Simulation summary

DFT-PBE run on ordered PbHf0.5Ti0.5O3 in Pmm2, No. 25, (001)-plane biaxial strain: -0.5% finished: E_strain = 0.390 meV/atom, mean biaxial stress (tension positive) = -0.767 GPa
DFT-PBEsol run on Ta2RuN3 in P-62m finished: mean atomic volume = 10.9 Å³ per atom
PBE+D3(BJ) run on InTe in P63/mmc, on the lattice of InSe finished: mean NN distance = 2.724 Å, average nearest-neighbor distance at the 3-coordinate Te site = 2.770 Å
PBE+D3(BJ) run on ordered W0.5Mo0.5Se2 in P-3m1, No. 164, (0001)-plane biaxial strain: +1% finished: mean atomic volume = 20.1 Å³ per atom
hybrid DFT (HSE06) run on K2ZrO3 (potassium zirconate) in Pnma, No. 62, +6.75% shear deformation between [001] and [010] finished: computed direct gap E_g,dir = 5.247 eV
PET-OMat-S+D3(BJ) (machine-learned potential) run on Li2SrSiO4 (lithium strontium orthosilicate) in P3121, No. 152, +3.38% shear deformation between [11-20] and [1-100] finished: E_strain = 2.338 meV/atom, shear component of the stress tensor = 1.985 GPa
DFT (LDA) run on B2 NiAl in Pm-3m finished: mean atomic volume = 11.4 Å³ per atom [lab value: volume 11.96 Å³/atom (diffraction)]
rev-vdW-DF2 run on SnGeSTe in R3m finished: harmonic mean of the directional hole effective masses = 0.147 m₀, polycrystalline shear modulus in the Voigt-Reuss-Hill approximation = 24.53 GPa, Young's modulus (Voigt–Reuss–Hill average) = 60.62 GPa, C11 = 87.39 GPa, C12 = 23.28 GPa